Calculations on the Sc2InN3(110) surface [I4/mmm] (4.6 Å thick layer) with LDA (remark: doubtful: it includes the strain energy of another functional's geometry) yield a surface energy per unit area of 1.37 J/m2. Calculations on the (001) surface of LuTaO4 [P2/c] (5.2 Å film) with PBEsol yield an EA of 3.63 eV. Calculations on the (110) surface of YScN2 [P4/mmm] (21.3 Å film) with PBE yield a valence band maximum below the vacuum level of 3.22 eV. Calculations on the MgReN2(11-20) surface [P63/mmc] (4.3 Å thick layer) with PBEsol yield an average DOS within approximately ±0.2 eV of the Fermi level of 0.588 states/eV per atom. Calculations on the (11-20) surface of TiAl [P-6m2] (5.7 Å film) with PBEsol yield an average DOS within approximately ±0.2 eV of the Fermi level of 0.687 states/eV per atom. Calculations on a neutral vacant Cl site (Va_Cl) (next to 1 Ge and 1 Hg) in Cs2HgGeCl6 [Amm2] (simulation box of 30 atoms) with PBE yield an average DOS within approximately ±0.4 eV of the Fermi level of 0.053 states/eV per atom. Calculations on a sheet of ordered Sn0.5Ge0.5Se [Pmc21] (2 layers thick) with PBE0@PBE (remark: doubtful) yield a valence band maximum below the vacuum level of 4.56 eV. With LDA, we obtain for a Bi substitutional on Mo (Bi_Mo) in 2H-molybdenum(IV) telluride [P63/mmc] (doped at 1 in 8, biaxially strained by -2% in the (0001) plane) (remark: doubtful: it includes the strain energy of another functional's geometry) an energy of substitution of 3.52 eV. Calculations on the InGa2Al3Sb6(10-10) surface [P31m] (13.3 Å thick layer) with PBE yield a surface energy per unit area of 0.42 J/m2. With PBE, we obtain for a (10-11) slab of dirubidium oxide (Rb2O) [R-3m] (7.3 Å thick layer) a mean NN distance of 2.678 Å, a distance between the top and bottom atomic planes of the slab of 5.830 Å and a minimum atomic pair distance r_min of 2.662 Å. With PBEsol, we obtain for a neutral vacant Hf site (Va_Hf) in ordered Hf0.5Ti0.5Ga2 [I-4m2] (simulation box of 24 atoms) an avg. 1NN radial relaxation around the defect (+ outward, − inward) of -0.074 Å and a displacement d_max of the most displaced host atom of 0.158 Å. Calculations on NaLi3Ta2Nb2O12 [Cm] with PBE yield a mean atomic volume of 15.1 A^3/atom. With PBEsol, we obtain for zinc tungsten oxide (ZnWO4) [P2/c] a lattice parameter along the a axis of 4.671 Å, a b-axis lattice constant of 5.718 Å and a c-axis length of 4.927 Å. Experiment gives it a = 4.698, b = 5.722, c = 4.928 Å (powder XRD, on the paper's own axes). With PBE, we obtain for Fe3NiAs8 [P2/m] an E_f of -0.26 eV per atom. With PBE, we obtain for the (010) surface of orthorhombic PtSi [Pnma] (3.6 Å film) a surface energy per unit area of 1.08 J/m2. Calculations on a neutral vacant Mg site (Va_Mg) (next to 4 Se) in Mg2Cd2Se3Te [P3m1] (simulation box of 32 atoms) with r²SCAN+D4 (remark: doubtful: the moment doesn't fit the electron count, so bands are partly filled on this k-mesh) yield a net μ_spin per cell of 1.591 Bohr magnetons and a largest atomic spin magnetic moment of 0.240 Bohr magnetons. Calculations on a (001) film of potassium iodide (KI) (ca. 11 Å thick, outermost potassium exchanged for rubidium) with PBEsol yield an EA of 1.65 eV. With r2SCAN, we obtain for the Co4Pd3(100) surface [C2/m] (15.6 Å thick layer) a computed bandgap of 0.00 eV. With vdW-DF-cx, we obtain for a neutral Nb antisite on the Ta site (Nb_Ta) in ordered Ta0.5Nb0.5Ru3 [P4/mmm] (simulation box of 32 atoms) an average DOS within approximately ±0.4 eV of the Fermi level of 1.065 states/eV per atom. With HSE06, we obtain for manganese(II) telluride (MnTe) [P63/mmc] a total magnetic moment per atom of 2.05 Bohr magnetons per atom. Calculations on a neutral vacant Te site (Va_Te) (next to 3 Sb and 3 Sn) in a sheet of SnBiSbTe4 (simulation box of 28 atoms) with PBEsol yield a valence band maximum below the vacuum level of 4.39 eV. Calculations on the B2 RuTi(110) surface (6.5 Å thick layer) with PBE yield a surface energy per unit area of 2.58 J/m2. With revTPSS, we obtain for a neutral C interstitial in TaVN2 [P-6m2] (36-atom cell, from the pure elements) (remark: doubtful: it includes the strain energy of another functional's geometry) a ΔE_f of 5.78 eV. With LDA, we obtain for a sheet of yttrium monochloride (YCl) (remark: doubtful) an average DOS within approximately ±0.4 eV of the Fermi level of 1.066 states/eV per atom.